First-principles data

Compound  Space group  Case  Functional  Remark  Result  observed
InMo3Cr2V6  Immm, no. 71  at 6 GPa  r2SCAN meta-GGA  -  computed bandgap 0.00 eV  -
IrNiAg2Al6  Amm2  -  GGA-PBEsol  -  formation energy -0.30 eV/atom  -
RuLaSrBaO6  F-43m, no. 216  -  PBEsol+SOC  not the ground state  magnetic moment 0.29 Bohr magnetons per atom  -
V2Ca3O8  C2/m, no. 12  -  GGA-PBEsol  -  directional harmonic mean hole mass ⟨1/mh*⟩⁻¹ 2.196 mₑ  -
Mn2O3  R-3  -3% biaxial strain in the (0001) plane  PBEsol+SOC  -  magnetic moment 1.57 Bohr magnetons per atom  -
Sn2ZrHf2Se10  P-3m1, no. 164  -  r2SCAN meta-GGA  -  computed bandgap 0.70 eV  -
Ni3Co5  Cmmm, no. 65  +0.75% uniaxial strain along [100]  GGA-PBEsol  -  cell volume per atom 10.4 Å3/atom  -
Mn2IrCo2PdGa2  P-4m2  -  r2SCAN meta-GGA  -  cell volume per atom 13.1 Å3/atom  -
Zn2SnGeN4  Pmn21  +0.75% biaxial strain in the (010) plane  r2SCAN meta-GGA  -  directional harmonic mean hole mass ⟨1/mh*⟩⁻¹ 0.356 mₑ; strain energy 1.302 meV atom⁻¹; mean biaxial stress (tension positive) 2.448 GPa  -
Ti  Pm-3n, no. 223  -  HSE06 hybrid DFT  -  bulk modulus 101 GPa  Ti (phase not stated): bulk modulus = 109 GPa (120 K)
Al5N2PAs2  R3m, no. 160  -  HSE06 hybrid DFT  -  DOS near EF (about ±0.2 eV) 0.024 states/eV per atom  -
FeCo  P-3m1, no. 164  -  GGA-PBEsol  -  cell volume per atom 10.9 Å3/atom  FeCo (Pm-3m): volume = 11.66 Å³/atom (diffraction)
Cu6Pt5Ni3Co2  P1, no. 1  P1 order with 41% unlike pairs  r2SCAN meta-GGA  -  DOS near EF (about ±0.4 eV) 0.748 states/eV per atom; spin polarization P close to the Fermi level -43.76 %; maximum local spin moment 2.093 μ_B; energy per atom referenced to the P1-ordered phase with 59% unlike pairs 37.87 meV atom⁻¹  -
LiCN  Pmmn, no. 59  -  r2SCAN meta-GGA  -  computed bandgap 4.57 eV  -
VPtSe3Te  Cm  +3% biaxial strain in the (100) plane  HSE06+D3(BJ)  -  magnetic moment 0.17 Bohr magnetons per atom  -
SnVO4  I4_1md, no. 109  spins parallel  HSE06 hybrid DFT  -  magnetic moment 0.17 Bohr magnetons per atom  -
Cs6OSe2  P-3m1, no. 164  at 0.5 GPa  r2SCAN meta-GGA  -  cell volume per atom 37.8 Å3/atom  -
Hg2Cd2S3Se  Pm, no. 6  -2.25% biaxial strain in the (010) plane  PBEsol0  -  computed bandgap 1.54 eV  -
WZnCa2O6  I4/m, no. 87  -  r2SCAN meta-GGA  -  cell volume per atom 11.8 Å3/atom  -
AlIn6N7  I4/mmm, no. 139  -  PET-OMat-S (machine-learned potential)  -  Hill shear modulus 95.10 GPa; Young's modulus (Voigt–Reuss–Hill average) 237.9 GPa; elastic modulus C11 314.3 GPa; elastic modulus C12 52.09 GPa; elastic modulus C13 116.0 GPa; elastic modulus C33 235.6 GPa  -
TaCo4Al5  P4/mmm  +1% biaxial strain in the (001) plane, other dimensions held  HSE06 hybrid DFT  -  DOS near EF (about ±0.2 eV) 0.273 states/eV per atom; strain energy 3.424 meV atom⁻¹; mean biaxial stress (tension positive) 4.433 GPa  -
SrSb4O6Br2  I4/mmm  -  HSE06+D3(BJ)  -  formation energy -1.50 eV/atom  -
SrCaPBr  R3m, no. 160  -  DSH  -  computed minimum vertical band gap 2.918 eV  -
Cs2CuH4  I4/mmm  -  DFT-LDA  doubtful: the smearing may have much effect on the result  maximum local spin moment 0.000 μ_B  -
CaOF  C2/m, no. 12  +3.6% biaxial strain in the (001) plane  GGA-PBEsol  doubtful: two programs disagree under PBEsol  directional harmonic mean hole mass ⟨1/mh*⟩⁻¹ 7.504 mₑ; strain energy 11.35 meV atom⁻¹  -
CaB2O4  Cccm, no. 66  -  HSE06 hybrid DFT  -  strong-absorption onset (α = 10 μm⁻¹) 9.796 eV; reflectance (589 nm) 5.894 %; refractive index at 589 nm 1.641; absorption index k at 589 nm 0.000; refractive index at 193 nm 1.764; absorption index k at 193 nm 0.000  -
Rh4VHf3  I4/mmm, no. 139  -  GGA-PBEsol  -  cell volume per atom 16.1 Å3/atom  -
NiAs-type MgTe  P63/mmc  +4.5% biaxial strain in the (0001) plane  PET-OMAD-S (machine-learned potential)  -  strain energy 29.22 meV atom⁻¹; mean biaxial stress (tension positive) 3.796 GPa  -
Mg3RuAu2  P4/mmm  -  MN15-L  -  DOS near EF (about ±0.2 eV) 0.422 states/eV per atom  -
β-V2Mg2O7  -  -1.5% biaxial strain in the (001) plane  PET-OMAD-S (machine-learned potential)  -  cell volume per atom 11.9 Å3/atom  unstrained V2Mg2O7 (P-1): volume = 12.13 Å³/atom (diffraction)
LaLiCdAs2  P3m1  -1.5% biaxial strain in the (0001) plane  PET-OMAD-S (machine-learned potential)  -  strain energy 3.749 meV atom⁻¹; mean biaxial stress (tension positive) -1.677 GPa  -
Cu4Y2As5  I4/mmm, no. 139  -0.8% uniaxial strain along [110]  HSE06 hybrid DFT  -  cell volume per atom 17.8 Å3/atom  -